Compound	Space group	Case	lab value	Method	Remark	Calculated bandgap [eV]
InYNa$_{2}$O$_{4}$	P2/m	-	-	HSE	-	4.1
Ag2Ga3	P-3m1	-	-	PBEsol+SOC	-	0.0
ScAgSn	P63mc	-	-	HSE	-	0.0
Cd2SPo	I-42d	-	-	rVV10	-	0.0
BaZnOSe	Cmcm	-	-	HSE	-	3.0
SnGe$_{3}$SeTe$_{3}$	R3m	-	-	DFT-LDA	-	0.3
Sn$_{3}$TiS$_{6}$Se$_{2}$	R$\bar{3}$m	-	-	evGW0@r2SCAN	-	1.2
Sr2RhAuN	P4/mmm	-	-	SCAN+rVV10	-	0.0
Hf6PtAl2	P-62m	-3% biaxial strain in the (11-20) plane	-	r2SCAN+SOC	-	0.0
LaAlSe2	Pmn21	-	-	GGA-PBEsol	-	1.0
CrSi$_{2}$ (chromium disilicide)	Fddd	+2% biaxial strain in the (001) plane	unstrained CrSi2 (P6222): band gap = 0.35 eV	DFT-LDA	doubtful: the gap is so narrow that the bands may be crossed or inverted	0.1
AlGa$_{2}$PAs$_{2}$	P3m1	+0.75% biaxial strain in the (0001) plane	-	HSE	-	1.9
Al$_{2}$Ga$_{2}$ScN$_{5}$	R3m	-1% biaxial strain in the (0001) plane	-	evGW0@r2SCAN	-	4.0
TaLi$_{7}$O$_{6}$	R3	+2.4% biaxial strain in the (0001) plane, other dimensions held	-	HSE	-	5.6
PbIn$_{2}$CaCl$_{6}$	R3	-	-	GGA-PBEsol	-	3.2
CrB-type yttrium monosilicide	Cmcm	-	band gap = 0 eV (metallic, no gap)	vdW-DF3-opt2	-	0.0
GaRhRuHf	F$\bar{4}$3m	+4.5% biaxial strain in the (001) plane	-	HSE	-	0.0
ZnRu$_{2}$Y$_{2}$	Immm	-	-	LDA (VWN)	-	0.0
GaRu$_{2}$Ti$_{3}$	P4/mmm	on the lattice of Ti3Fe2Ga	-	HSE	-	0.0
Al$_{3}$ZnY$_{2}$	P3m1	-	-	GGA-PBEsol	-	0.0
PbTl$_{2}$I$_{3}$Cl	Cm	-	-	r²SCAN	-	2.7
MgSnCl6	R-3	-	-	HSE	-	3.7
Er2BiN2	I4/mmm	on the lattice of Er2BiO2	-	HSE	-	0.0
Ba$_{3}$OS$_{2}$	P$\bar{3}$m1	-	-	HSE	-	3.1